First-principles data

TaReS$_4$ (P$\bar{6}$m2, #187) by PBE+D3(BJ) => formation energy per atom -0.81 eV/atom
Li$_2$Y (Fd$\bar{3}$m, #227) by LDA => formation energy per atom 0.12 eV/atom
SnSiO$_4$ (P$\bar{4}$2$_1$m, #113), -0.75% biaxial strain in the (001) plane by PBE => atomic volume 10.1 Å^3/atom
TeSO$_6$ (R$\bar{3}$, #148), at 4.5 GPa by LDA => calculated min. direct gap 1.979 eV
VGe$_2$As, two-dimensional (2D) nanosheet, -1% biaxial strain in its plane by PBEsol => N(E) within ~0.2 eV of E$_F$ 0.388 states/eV per atom, strain energy E$_s$ 1.227 meV atom⁻¹, mean normal membrane stress (tension positive) -0.604 N/m
TiPtS$_2$Se$_2$ (Pm, #6) by SevenNet-l3i5+D3(BJ) (machine-learned potential) => formation energy per atom -0.83 eV/atom
WSSe, two-dimensional (2D) nanosheet by PBEsol => IP 5.39 eV
Ga$_2$Al$_2$AsSb$_3$ (R3m, #160) by r²SCAN => formation energy per atom -0.30 eV/atom
AlYO$_3$ (P3m1, #156) by LDA => atomic volume 11.4 Å^3/atom; vs measured: AlYO3 (P63/mmc): volume = 12.34 Å³/atom (diffraction)
Cs2TaNbO6 (Fm-3m), at 2.5 GPa by PBE => calculated min. direct gap 1.630 eV
CuZnAsBr, two-dimensional (2D) nanosheet by r2SCAN+D3(BJ) => N(E) within ~0.2 eV of E$_F$ 0.228 states/eV per atom
ZnSnF6 (Pm) by revPBE+D3 => electron effective mass m* 0.48 m0
CoNiF$_4$ (Cmmm, #65) by PBE => formation energy per atom -1.69 eV/atom
In$_2$NAs (Pmn2$_1$, #31) by PBE => formation energy per atom 0.10 eV/atom
GeSi$_6$C$_7$ (R3m, #160) by PET-OMAD-S (machine-learned potential) => formation energy per atom -0.17 eV/atom
Fe$_3$NiBi$_8$O$_{16}$ (C2, #5) by PBE+U => atomic volume 16.6 Å^3/atom
FeCo2Ni4Cu (Pmm2) by PBE => N(E) within ~0.2 eV of E$_F$ 0.912 states/eV per atom, spin polarization near the Fermi level -65.25 %, maximum atom-resolved spin moment 2.685 μ_B
yttrium tantalate (C2/m, #12), -1% uniaxial strain along [100] by PBE => atomic volume 15.5 Å^3/atom; vs measured: unstrained YTaO4 (P2/c): volume = 12.25 Å³/atom (diffraction)
Er4Ni2C5 (Pmm2) by PBE => lattice parameter along the a axis 3.587 Å, lattice parameter b 11.53 Å, cell parameter along the c axis 3.671 Å
yttrium borate (Pnma, #62), at 3 GPa by MACE-MPA-0 (machine-learned potential) => atomic volume 10.8 Å^3/atom; vs measured: YBO3 (Cmcm) at ambient pressure: volume = 10.89 Å³/atom (diffraction)
EuHgSnS4 (Pnn2) by PBE+U => atomic volume 26.8 Å^3/atom
VCo$_3$GeSi$_3$ (R3, #146) by MACE-MPA-0 (machine-learned potential) (remark: without LO-TO splitting) => ω$_{max}$(Γ) 397 cm-1
MgZnO$_2$ (P3m1, #156), -1% biaxial strain in the (10-10) plane by HSE06@PBE => calculated min. direct gap 3.471 eV; vs measured: MgZnO2 (alloy, P63mc): band gap = 4.5 eV (film)
LaRhGe$_3$ (I4mm, #107), +2% biaxial strain in the (001) plane by PET-OMAD-S (machine-learned potential) => atomic volume 19.7 Å^3/atom